F₄O₂Pb₂Ti (space group Aea2, #41)
functional: DFT-HSE06
calculated band gap: 4.23 eV

As₄IrPd (space group P2₁/c, #14), interstitial H atom
functional: r2SCAN+rVV10
binding energy of one added H atom: -0.29 eV
volume that one added H atom takes up: 2.4 Å³
change of the cell's net moment with one H atom added: 0.00 μB

IrOs₃ (space group P6₃/mmc, #194)
functional: DFT-r2SCAN
formation energy: 0.00 eV/atom

N₃SiTi₄ (space group P6₃/mmc, #194), (101̄0) face
functional: DFT-r2SCAN
work function: 3.22 eV

AlCuLu₂ (space group P4/mmm, #123), (102) face
functional: DFT-r2SCAN
work function: 3.63 eV

Al₂CsF₁₅Ti₂ (space group R3̄c, #167)
functional: DFT-r2SCAN
remark: with most of the surface rearranged
mean surface energy of the equilibrium shape: 0.33 J/m²
share of the equilibrium shape on its main form of face: 64 %
flatness of the equilibrium shape: 1.18
elongation of the equilibrium shape: 1
sphericity of the equilibrium shape: 0.84
formation energy of a 5 nm particle: -3.668 eV per atom

ordered Ga₀.₂₅Al₀.₇₅Te (space group P3m1, #156)
functional: r2SCAN+rVV10
volume: 31.1 Å³/atom

ClF₃Sn (space group I4₁/a, #88)
functional: DFT-r2SCAN
shear modulus: 4 GPa
Young's modulus: 9 GPa

Be₃MgSe₃Te (space group Pmn2₁, #31)
functional: DFT-r2SCAN
shear modulus: 36 GPa
Young's modulus: 91 GPa

CdGe₂MgP₄ (space group I4̄, #82)
functional: r2SCAN+rVV10
density: 3.82 g/cm³
energy above competing phases: 4 meV/atom
cohesive energy: 3.46 eV/atom

ordered In₀.₈Ga₀.₂As (space group I4̄m2, #119)
functional: DFT-HSE06
calculated band gap: 0.50 eV
experiment: In0.8Ga0.2As (alloy, zinc blende, F-43m): band gap = 0.51 eV (film, 300 K, photoluminescence)

AgAs₂Ca₃CdTe₂ (space group R3m, #160)
functional: DFT-r2SCAN
net magnetic moment: 0.00 μB/atom